Computed values

| Formula | Space group | System | Functional | Remark | Result | experiment |
|---|---|---|---|---|---|---|
| LaNiCd | P-62m | - | DFT-PBEsol | - | rigidity modulus 28 GPa; Young's modulus (Y) 75 GPa | - |
| orthorhombic TaMn2B4 | Immm, No. 71 | (110) surface plane | DFT-r2SCAN | - | surface energy 2.54 J/m² | - |
| Ni4AlGe3 | R3 | double counting: fixed, bands: pbesol, kelvin: 600 | PBEsol+DMFT at 600 K with a fixed double counting, paramagnetic | - | DMFT bandgap E_g in the PM phase 0.0 eV; ratio of the DMFT effective mass to the band mass 1.20; γ per formula unit (DMFT) 10.7 mJ/(mol K²); largest long-lived local moment along one axis in paramagnetic DMFT 0.05 μB; largest instantaneous local magnetic moment along one axis from DMFT 0.97 μB | - |
| hexagonal HoMn6Sn6 | P6/mmm, No. 191 | - | DFT-r2SCAN | 4f moments left out; the magnetic order is undecided | magnetic moment per atom 0.00 μB per atom | saturation moment per atom = 0.2508 μB (10 K, magnetization) |
| RhCu8 | I4/mmm | (301) surface | DFT-r2SCAN | - | surface energy 1.62 J/m² | - |
| C15 NaPt2 | Fd-3m, No. 227 | (331) surface plane | DFT-r2SCAN | - | electron work function 3.97 eV | - |
| cubic Mg6MnO8 | Fm-3m, No. 225 | (100) surface plane | DFT-r2SCAN | - | surface energy 1.14 J/m² | - |
| CaCu5-type YFe5 | P6/mmm | - | DFT-r2SCAN | - | magnetic moment per atom 2.02 μB per atom | - |
| pyrite-type ruthenium disulphide | Pa-3, No. 205 | - | DFT-r2SCAN | - | rigidity modulus 132 GPa; Young's modulus (Y) 319 GPa | - |
| tetragonal NaAlS2 | I-42d, No. 122 | - | DFT-r2SCAN | - | calculated VBM–CBM gap 4.36 eV | - |
| cubic Ti6Fe7Al16 | Fm-3m, No. 225 | - | DFT-r2SCAN | - | magnetic moment per atom 0.12 μB per atom | - |
| Mg5Se4S | R-3m | - | DFT-r2SCAN | - | formation enthalpy -1.50 eV per atom | - |
| trigonal CaAlSiH | P3m1, No. 156 | (11-20) surface plane | DFT-r2SCAN | - | surface energy 1.01 J/m² | - |
| triclinic AgV2O6 | P-1, No. 2 | - | DFT-HSE06 | the magnetic order is undecided | magnetic moment per atom 0.11 μB per atom | - |
| half-Heusler TiPdSn | - | - | DFT-HSE06 | - | formation enthalpy -0.68 eV per atom | - |
| La3Ni2In3 | P-62m | double counting: fixed, bands: r2scan, kelvin: 600 | r²SCAN+DMFT at 600 K with a fixed double counting, paramagnetic | - | DMFT bandgap E_g in the PM phase 0.0 eV; ratio of the DMFT effective mass to the band mass 1.07; largest long-lived local moment along one axis in paramagnetic DMFT 0.03 μB; largest instantaneous local magnetic moment along one axis from DMFT 0.97 μB | - |
| MgZr2H6 | P-3m1 | (01-11) surface | DFT-r2SCAN | - | electron work function 3.24 eV | - |
| tetragonal Rb6O2Te | P4/mmm, No. 123 | - | DFT-r2SCAN | - | formation enthalpy -1.07 eV per atom | - |
| hexagonal LaCo4B | P6/mmm, No. 191 | (10-13) surface plane | DFT-r2SCAN | - | surface energy 1.90 J/m² | - |
| hexagonal ZrCrAs | P-62m, No. 189 | - | DFT-r2SCAN | - | formation enthalpy -0.75 eV per atom | - |
| tetragonal Hf3SiO8 | I-42m, No. 121 | - | DFT-HSE06 | - | calculated VBM–CBM gap 6.32 eV | - |
| monoclinic Y3Zr2N4 | C2/m, No. 12 | - | the RPA on formation and cohesion (on r²SCAN's orbitals) | from hcp Zr | RPA-calculated E_form -1.66 eV per atom | - |
| SnBi4Po7 | P-3m1 | (10-12) surface | r²SCAN+rVV10 | - | surface energy 0.45 J/m² | - |
| orthorhombic NaGe3P3 | Pmc21, No. 26 | - | DFT-r2SCAN | - | static dielectric constant κ 10.8 | - |
| monoclinic Ca13Al14 | C2/m, No. 12 | - | r²SCAN+rVV10 | - | ρ_calc 2.16 g/cc; E_hull (compound itself excluded from the hull) 3 meV per atom; cohesive energy E_c 3.31 eV per atom; DOS(E_F) 0.50 per eV per atom | - |
| rhombohedral CaVO2 | R-3m, No. 166 | gap: HSE06, wavelength: 589, thickness: 500 | r²SCAN+U with independent particles and HSE06's gap, at long wavelengths | - | index of refraction n(λ → ∞) at the independent-particle level 2.13; Δn(ω→0) in the IPA 0.083 | - |
| CaLa2Ag4Al7 | Immm | - | DFT-r2SCAN | - | formation enthalpy -0.36 eV per atom | - |
| CaMn3V4O12 | Im-3 | (100) surface | DFT-r2SCAN | - | surface energy 1.42 J/m² | - |
| orthorhombic Ti3GaC | Cmcm, No. 63 | - | DFT-r2SCAN | - | ρ_calc 5.33 g/cc; E_hull (compound itself excluded from the hull) -41 meV per atom; cohesive energy E_c 5.66 eV per atom; DOS(E_F) 0.63 per eV per atom | - |
| D011 nickel trialuminide | - | - | DFT-r2SCAN | - | ρ_calc 4.05 g/cc; E_hull (compound itself excluded from the hull) -12 meV per atom; cohesive energy E_c 4.27 eV per atom; DOS(E_F) 0.26 per eV per atom | density = 3.95 g/cm³ (ε) |
| trigonal GaSiO3 | P-31m, No. 162 | (2-1-12) surface plane | DFT-r2SCAN | - | surface energy 1.30 J/m² | - |
| cubic Au2Bi | Fd-3m, No. 227 | (311) surface plane | DFT-r2SCAN | perhaps lowered by a distortion | surface energy 0.72 J/m² | - |